gamma-AlO(OH) (Cmc21): calculated and measured properties

### Highest zone-center phonon (calculated without LO-TO splitting)
| source | value | notes |
|---|---|---|
| measured | 3290 cm⁻¹ | boehmite, orthorhombic, powder, 300 K, FTIR |
| r²SCAN+rVV10 | 3302 cm⁻¹ | calculated |
| PBE+D3(BJ) | 3073 cm⁻¹ | calculated |
| r2SCAN | 3370 cm⁻¹ | calculated |

### Volume
| source | value | notes |
|---|---|---|
| measured | 8.16 Å³/atom | diffraction |
| MACE-MPA-0+D3(BJ) (machine-learned potential) | 8.007 Å³/atom | calculated |
| optPBE-vdW | 8.259 Å³/atom | calculated |
| r²SCAN+rVV10 | 7.92 Å³/atom | calculated |
| PBE+D3 | 7.983 Å³/atom | calculated |
| LDA | 7.481 Å³/atom | calculated |
| rVV10 | 8.251 Å³/atom | calculated |
| r2SCAN | 8.01 Å³/atom | calculated |
| SevenNet-0+D3(BJ) (machine-learned potential) | 7.926 Å³/atom | calculated |
| r²SCAN+D4 | 7.91 Å³/atom | calculated |
| PBE+D3(BJ) | 7.966 Å³/atom | calculated |
| PBE0 | 8.04 Å³/atom | calculated |
| the RPA on the volume (on r²SCAN's orbitals) | 8.24 Å³/atom | calculated |

### Formation energy
| source | value | notes |
|---|---|---|
| measured | -994.2 kJ/mol, or -2.576 eV/atom | formation enthalpy, powder, 298 K, high-temperature oxide-melt drop solution calorimetry |
| measured | -996.1 kJ/mol, or -2.581 eV/atom | formation enthalpy, calorimetry |
| measured | -995.3 kJ/mol, or -2.579 eV/atom | formation enthalpy, powder, high-temperature oxide-melt calorimetry |
| PBE0 | -2.409 eV/atom | calculated |
| MACE-MPA-0+D3(BJ) (machine-learned potential) | -2.528 eV/atom | calculated |
| rVV10 | -2.433 eV/atom | calculated |
| RPA@r²SCAN | -2.54 eV/atom | calculated |
| r²SCAN+rVV10 | -2.537 eV/atom | calculated |
| r2SCAN | -2.492 eV/atom | calculated |
| PBE+D3(BJ) | -2.37 eV/atom | calculated |
| optPBE-vdW | -2.471 eV/atom | calculated |
| r²SCAN+D4 | -2.527 eV/atom | calculated |